Crystal  Symmetry  Case  Functional  Remark  Result  experiment
C11b WSi2  -  -  rev-vdW-DF2  -  incompressibility 220 GPa  bulk modulus 222 GPa
KCu4AsS4  P21, No. 4  -  HSE06  -  unit-cell edge length a 6.623 Å; cell length b 6.472 Å; unit-cell parameter c 9.631 Å; β 103.86 degrees  -
In6S7  P21/m  -  SCAN  -  unit-cell edge length a 9.139 Å; cell length b 3.898 Å; unit-cell parameter c 17.353 Å; β 101.81 degrees  a = 9.09, b = 3.887 Å (crystal structure determination, on the paper's own axes)
α-SrAl2O4  -  at the r2SCAN geometry  CAM-B3LYP  -  calculated E_g 9.13 eV  band gap 6.5 eV
minium (Pb3O4)  -  -  revTPSS  -  E_f -1.01 eV/atom  formation enthalpy -176 kcal/mol, or -1.09 eV/atom (298 K)
Yb2Ti2O7  Fd-3m, No. 227  -  MS2  -  E_f -3.28 eV/atom  -
cubic Na2WO4  -  -  r²SCANh  of the electrons alone, at long wavelengths  real part of the refractive index 1.64; double refraction 0.000  refractive index 1.679 (powder, at 589 nm, grain immersion)
Ni3Ti-type ZrPd3  -  -  PET-OMat (a learned potential that was trained on PBE), at its own relaxed structure and not DFT's  -  E_f -0.82 eV/atom  formation enthalpy -337.6 kJ/mol (powder, direct synthesis calorimetry)
Na2In2SiS6  Cc, No. 9  -  rev-vdW-DF2  -  E_f -0.88 eV/atom  -
chalcopyrite ZnSnP2  I-42d  -  revPBE  -  ε(0) 15.0  static permittivity 10 (chalcopyrite, 300 K)
t-Na3PS4  -  -  vdW-DF3-opt2  -  volume 20.9 Å³/atom  volume 21.44 Å³/atom (300 K, diffraction)
hexagonal Ni2P  -  -  PBE0  -  E_f -0.55 eV/atom  formation enthalpy -44 kcal/mol (298 K)
ZrSe3  P21/m  -  r2SCAN  of the electrons alone, at long wavelengths  real part of the refractive index 2.93; double refraction 0.802  -
wolframite InTaO4  -  -  rev-vdW-DF2  -  volume 12.3 Å³/atom  volume 11.98 Å³/atom (diffraction)
L12-ordered CoPt3  -  -  vdW-DF3-opt2  -  modulus of elasticity in shear (isotropic) 97.1 GPa; E_iso 257 GPa; polycrystalline Poisson's ratio ν 0.322; stiffness matrix element C11 333 GPa; stiffness matrix element C12 194 GPa; stiffness matrix element C13 194 GPa  C11 297 GPa (L12 ordered (Cu3Au type), single crystal, 300 K, inelastic neutron scattering)
rutile TiO2  P42/mnm, No. 136  -  PBE0  of the electrons alone, at long wavelengths  real part of the refractive index 2.44; double refraction 0.214  refractive index 2.584 (rutile, at 618 nm), size of the birefringence 0.287 (rutile, visible)